| Compound | Symmetry | Case | experimental value | Theory | Result |
|---|---|---|---|---|---|
| BaDy2NiO5 | Pnma | - | BaDy2NiO5 (Immm): volume = 13.75 Å³/atom (diffraction) | r2SCAN+U | volume 13.6 Å^3/atom |
| K2NaAlH5 | Cm | - | - | r2SCAN meta-GGA | volume 14.8 Å^3/atom |
| Cd2AsBr2 | P21/c | - | - | HSE06 hybrid DFT | calculated energy band gap 1.86 eV |
| YAgAl | P-62m | - | - | r2SCAN meta-GGA | calculated energy band gap 0.00 eV |
| LiCuFe2Se4 | P-42m | - | - | r2SCAN meta-GGA | volumetric mass density 4.57 g/cc; E_coh 3.70 eV atom⁻¹ |
| KFeO2 | R3 | - | - | r2SCAN+U | magnetic moment per atom 0.00 μB per atom |
| Fe3GaGe2 | P6/mmm | - | - | DFT (PBE) | highest magnetic moment on any atom 1.74 Bohr magnetons; spontaneous magnetization 0.00 T; magnitude of the spin polarization at the Fermi level 0.0 %; energy change from FM to the most stable non-FM ordering -18 meV per magnetic atom |
| Be2Al | P63/mmc | - | - | r2SCAN meta-GGA | magnetic moment per atom 0.00 μB per atom |
| CoRuP | Pnma | transition: Curie | - | r2SCAN linear response, Monte Carlo | Curie temperature from linear response 527 K |
| Mn3OsO6 | P1 | - | - | r2SCAN+U | calculated minimum direct band gap 1.04 eV |
| Mn2Co3CuAl2 | Pn-3m | - | - | r2SCAN meta-GGA | magnetic moment per atom 1.24 μB per atom |
| K2AgNiF6 | P4/mbm | - | - | r2SCAN+U | magnetic moment per atom 0.00 μB per atom |
| MgO2H2(O2) | P21/c | - | - | r2SCAN meta-GGA | volume 7.8 Å^3/atom |
| KMgAlWO6 | P312 | - | - | r2SCAN+rVV10 | magnetic moment per atom 0.00 μB per atom |
| K3Na(NO3)4 | R3 | - | - | r2SCANh | formation energy per atom -1.02 eV atom⁻¹ |
| USb2 | P4/nmm | - | volume = 26.59 Å³/atom (diffraction) | r2SCAN+rVV10 | volume 27.4 Å^3/atom |